Calculated properties

When Sc₃Au₂In [P4/mmm] is calculated with HSE06 (remark: doubtful: it includes the strain energy of another functional's geometry), the ΔH_f is -0.7 eV per atom.
We ran r2SCAN on W₄Ru₃Co [I4/mmm] (in the Ta₄Ru₃Co lattice) and found that its magnetization M is 0.2 μB per atom.
When ScNbMnFe [P4₂/mmc] (biaxially strained by +3% in the (001) plane) is calculated with PBEsol, the a-axis lattice constant is 4.442 Å, the lattice parameter c is 5.952 Å, the theoretical density is 7.030 g cm⁻³, the average nearest-neighbour interatomic distance is 2.674 Å, the shortest center-to-vertex distance in the Mn coordination polyhedron is 2.674 Å and the d_max from Mn to its first coordination shell is 2.674 Å.
When In₂Cu₃SnSb₃ [Cm] (-1.5% [010] uniaxial strain) is calculated with r2SCAN, the a-axis lattice constant is 15.38 Å, the length of lattice vector b is 4.411 Å, the lattice parameter c is 6.429 Å, the theoretical density is 7.446 g cm⁻³, the average nearest-neighbour interatomic distance is 2.751 Å and the d_max from Cu to its first coordination shell is 2.976 Å.
We ran PET-OMat-S (machine-learned potential) on Fe₄Mn₃Ni [Pmmm] and found that its ΔH_f is 0.1 eV per atom.
When VMoP₂ [P6₃/mmc] is calculated with PET-OMat-S (machine-learned potential), the ΔH_f is -0.8 eV per atom.
We ran PBEsol on Pt₆Mn₅Ru [C2/m] (remark: not the ground state; without LO-TO splitting) and found that its highest-frequency Γ mode without LO–TO splitting is 277 cm⁻¹.
When Zr₄Pt₄SiGe₃ [Pm] is calculated with PET-OMAD-S (machine-learned potential) (remark: without LO-TO splitting), the highest-frequency Γ mode without LO–TO splitting is 359 cm⁻¹.
We ran HSE06 on Mn₂As₂O₇ [C2/m] (ferromagnetic) and found that its highest spin moment of any atom is 4.609 μ_B.
When C₁₄H₁₄N₄O₄ [P-1] (under 1 GPa) is calculated with rVV10, the V/N is 9 Å³ per atom. In experiments on C14H14N4O4 (P-1) at ambient pressure, the volume is 9.93 Å³/atom (298 K, diffraction).
We ran PBEsol+D3(BJ)-ATM on Sc3Pd2Al3Ga [P-6] and found that its V/N is 17 Å³ per atom.
We ran r2SCAN on Ba₃CaS₄ [P4/mmm] and found that its computed minimum vertical band gap is 2.493 eV.
When Cd₂Hg₄S₃Se₃ [P3m1] is calculated with r²SCAN0, the computed minimum vertical band gap is 1.199 eV.
When Mg₂Zn₂Se₃Te [P3m1] (in the Cd₂Zn₂Se₃Te lattice) is calculated with PBEsol, the average nearest-neighbour interatomic distance is 2.549 Å and the ⟨d⟩ from the Mg site to its 4 NNs is 2.635 Å.
When TiV2Mn [Fm-3m] is calculated with MACE-MPA-0 (machine-learned potential) (remark: without LO-TO splitting), the highest-frequency Γ mode without LO–TO splitting is 264 cm⁻¹.
When CsAsH4 [C2] is calculated with PET-OMat-S (machine-learned potential) (remark: doubtful: it relaxed to a cell whose proportions differ from the given one's by over 8%), the V/N is 21 Å³ per atom.
We ran PET-OMat-S (machine-learned potential) on ZrMo₅ [Cmmm] and found that its ΔH_f is 0.0 eV per atom.
We ran r2SCAN on Pd₂PtAl₂ [C2] and found that its ΔH_f is -0.7 eV per atom.
When Hf3PtSe8 [P1] (-1% biaxial strain in the (001) plane) is calculated with SevenNet-l3i5+D3(BJ) (machine-learned potential), the E_strain is 1.173 meV per atom and the direction-averaged in-plane stress σ_ip (positive for tension) is -0.850 GPa.
When Cs₅AuO₂Te [P4/mmm] (+0.75% [001] uniaxial strain) is calculated with SCAN+rVV10 (remark: doubtful), the hole effective mass (harmonic mean over directions) is 1.934 m_0.
We ran PBEsol on InNbO₄ [C2/c] (in the BiNbO₄ lattice) and found that its photon energy at which the absorption coefficient reaches 10 μm⁻¹ is 2.783 eV, its optical reflectivity at a wavelength of 589 nm is 21.14 %, its index of refraction at 589 nm is 2.703, its extinction coefficient k at 589 nm is 0.000, its index of refraction at 193 nm is 2.044 and its extinction coefficient k at 193 nm is 1.259.
We ran r2SCAN on BeTe [F-43m] (+1.2% [110] uniaxial strain) and found that its CBM effective mass is 0.37 m_0.
We ran SCAN on SrB₂O₄ [Cccm] and found that its photon energy at which the absorption coefficient reaches 10 μm⁻¹ is 8.641 eV, its optical reflectivity at a wavelength of 589 nm is 6.465 %, its index of refraction at 589 nm is 1.682, its extinction coefficient k at 589 nm is 0.000, its index of refraction at 193 nm is 1.835 and its extinction coefficient k at 193 nm is 0.051. Measurements on SrB2O4 (Pbcn) find a refractive index of 1.65 (powder, at 589 nm, middle principal value, grain immersion).
We ran MACE-MPA-0 (machine-learned potential) on MgSn2Se3 [C2/c] and found that its V/N is 26 Å³ per atom.